## S5Sb2Si (P-1)
r²SCAN+rVV10 results
volume: 25 Å³/atom

## Ca3LiO6Ru (R-3c)
DFT (r2SCAN) results
volume: 12 Å³/atom

## F7ScZr (Imm2)
r²SCAN+rVV10 results
volume: 14 Å³/atom

## FMnO4S (C2/c)
r²SCAN+U results
volume: 12 Å³/atom

## selenium (Se) (P-3m1)
r²SCAN+rVV10 results
volume: 24 Å³/atom
measured: Se (P21/c): volume 30.28 Å³/atom (diffraction)

## Mo4Si (Pccm)
DFT (r2SCAN) results
volume: 15 Å³/atom

## F5Mn2 (Cmmm)
r²SCAN+U results
volume: 15 Å³/atom

## O2Sr3 (I4/mmm)
DFT (r2SCAN) results
volume: 22 Å³/atom

## AlHTe (Pnma)
r²SCAN+rVV10 results
volume: 21 Å³/atom

## boron subarsenide (B6As) (Pmna)
DFT (r2SCAN) results
volume: 10 Å³/atom

## HfN3NiY (C2/m)
DFT (r2SCAN) results
volume: 12 Å³/atom

## Ca6Mg3SiSb2N2 (P-3m1)
r²SCAN+rVV10 results
volume: 22 Å³/atom

## K2NbSe3 (P63/mcm)
r²SCAN+rVV10 results
volume: 27 Å³/atom

## zinc titanium nitride (ZnTiN2) (Pna21)
DFT (r2SCAN) results
volume: 12 Å³/atom

## C2Cr2Nb (P-3m1)
DFT (PBEsol) results
volume: 10 Å³/atom

## VWO4 (Pbcn)
DFT (r2SCAN) results
volume: 10 Å³/atom

## Cs3InLi2Sn3 (Pnma)
DFT (r2SCAN) results
volume: 44 Å³/atom

## In2SiTe5 (P2221)
r²SCAN+rVV10 results
volume: 35 Å³/atom

## Sn2Sb2O5 (P21/c)
r²SCAN+rVV10 results
volume: 15 Å³/atom

## HfMnSi (Pnma)
DFT (r2SCAN) results
volume: 16 Å³/atom

## NiCr2GeO6 (R3)
r²SCAN+U results
volume: 10 Å³/atom

## AlGaLi2Te4 (I-4)
r²SCAN+rVV10 results
volume: 30 Å³/atom

## BiCuTiO4 (Cmme)
r²SCAN+rVV10 results
volume: 14 Å³/atom

## O5TiW (P-1)
DFT (r2SCAN) results
volume: 13 Å³/atom

## As3Ni4Sb (Pmmn)
DFT (PBEsol) results
volume: 15 Å³/atom

## PmSn3U (P4/mmm)
DFT (r2SCAN) results
volume: 29 Å³/atom

## B4MnMo2 (Immm)
DFT (r2SCAN) results
volume: 9 Å³/atom

## Cu2FP (P6/mmm)
r²SCAN+rVV10 results
volume: 17 Å³/atom

## FeIn2MnO6 (Pnma)
r²SCAN+U results
volume: 12 Å³/atom

## Al2MnSn (P-1)
DFT (r2SCAN) results
volume: 20 Å³/atom

## Al2MgO6Ti (Pna21)
r²SCAN+rVV10 results
volume: 10 Å³/atom

## CaCuS2Sn (P4/nmm)
DFT (r2SCAN) results
volume: 22 Å³/atom